First-principles data

| Crystal | Space group | System | Functional | Remark | Result | measured |
|---|---|---|---|---|---|---|
| InGaP2 | Cm | (010) surface, 6.0 Å film | r2SCAN | - | ionization energy 5.51 eV | - |
| Al13 Ga9 Sr6 Zn2 | P1 | small pair separation | r²SCAN+D3(BJ)-ATM | - | density of states within about 0.4 eV of the Fermi level 0.224 states/eV per atom; interaction energy of the pair (negative for attraction) -0.079 eV | - |
| Ba3 Bi2 Na3 P1 | P31m | neutral barium monovacancy (V_Ba), 27-site supercell | PBEsol | - | theoretical widest gap near the Fermi level 0.541 eV; theoretical gap between filled and empty levels 0.000 eV | - |
| Co2 Fe9 Mn1 | P4/mmm | - | PBEsol | - | lattice constant a 3.946 Å; lattice constant c 8.374 Å | - |
| Au3 Bi2 In1 | C2/m | zinc substituting for indium (Zn_In), 1-in-6 replacement | PBEsol | - | substitution energy 0.47 eV | - |
| In3AlP4 | R-3m | (11-20) surface, 9.5 Å film | rVV10 | - | theoretical band gap 0.00 eV | In3AlP4 (alloy, P63mc): band gap = 2.05 eV (nanostructure, 300 K, cathodoluminescence) |
| N5 Nb4 | I4/m | - | LDA | - | density of states within about 0.4 eV of the Fermi level 0.249 states/eV per atom | - |
| TiIrP | Pnma | neutral O interstitial, 24-atom cell | PBEsol | - | density of states within about 0.4 eV of the Fermi level 0.389 states/eV per atom | - |
| Co9B2Si4 | I-42m | neutral Co vacancy (12-fold site), 30-atom cell, from the pure elements | r2SCAN | - | defect formation energy 1.51 eV | - |
| Cd2 S3 Te1 Zn2 | R3m | (11-20) facet, slab thickness = 8.1 Å | N12-SX | - | theoretical smallest direct gap 2.528 eV | - |
| Ag1 Co2 Ni1 | P4mm | (110) facet, slab thickness = 5.5 Å | AM05 | - | work function 4.38 eV | - |
| Al1 In2 Sb3 | Pmmn | (001) facet, slab thickness = 10.5 Å | HISS | - | density of states within about 0.2 eV of the Fermi level 0.302 states/eV per atom | - |
| S2 Se2 Sn1 V1 | P2/m | two-dimensional crystal, 2L | LDA | - | theoretical band gap 0.00 eV | - |
| Ru3 W1 | I4/mmm | (100) facet, slab thickness = 9.5 Å | TM | - | density of states within about 0.2 eV of the Fermi level 0.994 states/eV per atom | - |
| Ir8Pt | I4/mmm | (101) surface, 6.9 Å film | HSE06 | - | density of states within about 0.2 eV of the Fermi level 0.886 states/eV per atom | - |
| Fe3 Ni1 Pt2 | P4/mmm | - | r2SCAN | - | net moment 1.79 μB/atom | - |
| Cd4 Hg3 Te7 | R3m | manganese substituting for cadmium (Mn_Cd) (site 3 of 4), 1-in-12 replacement | HISS | - | theoretical widest gap near the Fermi level 0.911 eV; theoretical gap between filled and empty levels 0.911 eV; net spin moment of the cell 5 μB; largest spin moment on one atom 4.689 μB | - |
| Co1 Ge1 Ni1 Si1 | Pmm2 | - | PBEsol | without LO-TO splitting | top optical phonon 359 cm-1 | - |
| RbTlLaInO4 | P2/m | - | HSE06 | - | lattice constant a 6.112 Å; lattice constant b 3.556 Å; lattice constant c 6.773 Å; density 7.189 g/cm³; mean distance to the nearest neighbour 2.438 Å; mean distance from Rb to its 6 nearest neighbours 2.862 Å | - |
| Mn2 O6 Zn1 | P-31m | (10-11) facet, slab thickness = 11.9 Å | r2SCAN | - | density of states within about 0.2 eV of the Fermi level 0.282 states/eV per atom; spin polarisation near the Fermi level 100 %; largest spin moment on one atom 2.430 μB | - |
| Fe4 Hf5 Ta1 | P4/mmm | (110) facet, slab thickness = 4.4 Å | PBEsol+DMFT | - | largest lasting moment of a d shell in the paramagnet 0.510 μB; largest instantaneous moment of a d shell 1.796 μB; mass enhancement of the quasiparticles 1.332 | - |
| 2H-elemental silver | - | substitutional sodium dopant (Na_Ag), 1-in-36 replacement | mBEEF | doubtful: it includes the strain energy of another functional's geometry | substitution energy -0.19 eV | - |
| Pd1 Pt1 Se2 Te2 | Pc | - | HSE06 | doubtful: it includes the strain energy of another functional's geometry | energy of formation -0.29 eV/atom | - |
| Ta2Co | I4/mcm | Bi substituting for Ta, 1 in 16 | PBEsol | - | substitution energy 1.71 eV | - |